crystal & symmetry & case & experiment & functional & calculated band gap [eV] \\
\hline
monoclinic Mo7 Ti1 & C2/m, no. 12 & - & - & RPBE & 0.00 \\
Ga2AlAs3 & P3m1 & - & - & optB88-vdW & 0.31 \\
orthorhombic Al1 B2 Ga2 N5 & Imm2, no. 44 & -1.2% biaxial strain in the (001) plane & - & HSE06@PBE & 4.14 \\
BaB2ZrO6 & R-3 & -2% biaxial strain in the (0001) plane & - & HSE06@PBE & 6.84 \\
HgZnS2 & P3m1 & +1.6% biaxial strain in the (0001) plane, other dimensions held & - & PBE0@PBE & 1.93 \\
tetragonal Co1 Cs1 F4 Li1 & P4/mmm, no. 123 & - & - & hybrid DFT (HSE06) & 0.00 \\
trigonal Al1 Ga1 In1 N3 & P3m1, no. 156 & at 3 GPa & - & SCAN & 1.15 \\
hexagonal Nb1 Se4 V1 & P-6m2, no. 187 & +1.6% biaxial strain in the (0001) plane & - & vdW-DF-cx & 0.00 \\
orthorhombic Mo1 O9 W2 & Cmmm, no. 65 & - & - & PW91 & 0.36 \\
monoclinic Ge1 N4 Si2 & Pm, no. 6 & +1.6% uniaxial strain along [100], other dimensions held & - & GFN1-xTB (tight binding) & 3.56 \\
Sb2AlP3 & P3m1 & - & - & DFT-PBEsol & 0.00 \\
tetragonal O6 Pb1 Sn1 Sr1 Zr1 & P4/mmm, no. 123 & - & - & DFT-PBE & 1.38 \\
monoclinic ordered Ge0.5Si0.5SSe & C2, no. 5 & +1% uniaxial strain along [001] & - & DFT-PBEsol & 1.40 \\
hexagonal Re1 S1 Te1 & P6_3mc, no. 186 & - & - & DFT-PBE & 0.00 \\
monoclinic ordered In0.75Al0.25N & Pm, no. 6 & -2% uniaxial strain along [100] & - & PBE0@PBE & 2.08 \\
orthorhombic ZnSiN2 & Pna21 & - & - & HSE06@PBE & 4.66 \\
PtPdSi2 & Pmc21 & +2% biaxial strain in the (001) plane & - & DFT-PBEsol & 0.00 \\
Ga2O3 & R-3 & +2.4% uniaxial strain along [0001] & unstrained Ga2O3 (β, C2/m): band gap 4.8 eV (298 K) & DFT-PBEsol & 2.57 \\
Rb3Ge3Br2ClI6 & Cm & +0.75% biaxial strain in the (001) plane & - & DFT-PBEsol & 0.49 \\
tetragonal Cu3 Ni1 Ru1 & I4mm, no. 107 & -2.4% biaxial strain in the (110) plane & - & LAK & 0.00 \\
monoclinic Hf1 S8 Sn2 V1 & C2/m, no. 12 & on the lattice of TiVSn2S8 & - & DFT-PBEsol & 0.00 \\
Pt2Ge & P63/mmc & at 3 GPa & - & revPBE & 0.00 \\
trigonal Hf3 S4 Se2 & P-3m1, no. 164 & +2% biaxial strain in the (0001) plane & - & GW (G0W0@PBE) & 1.19 \\
cubic LaNiO3 & - & at 3 GPa & LaNiO3 (phase not stated) at ambient pressure: band gap 0 eV (metallic, no gap) & DFT-PBEsol & 0.00 \\
tetragonal ordered SrZr0.5Hf0.5O3 & P4/mmm, no. 123 & - & - & HSE06@PBE & 5.34 \\
cubic Li1 N1 Zn1 & P-43m, no. 215 & - & Li1 N1 Zn1 (F-43m): band gap 1.91 eV (at an unstated temperature) & r²SCAN0 & 3.21 \\
monoclinic ordered Sn1.5Ge0.5SiN4 & C2, no. 5 & +1.6% uniaxial strain along [010] & - & HSE06@PBE & 2.09 \\
MgLa2GeO6 & P4/mmm & - & - & PW91 & 3.00 \\
LaScNiO4 & I4mm & at 6 GPa & - & revTPSS & 0.00 \\
tetragonal LLTO (LiLaTi2O6) & - & - & - & r²SCAN+rVV10 & 2.42 \\
monoclinic ordered KGeBr1.5I1.5 & Cm, no. 8 & - & - & HSE06@PBE & 0.92 \\
YSc4N5 & Immm & +0.8% biaxial strain in the (001) plane & - & DFT-PBEsol & 0.00 \\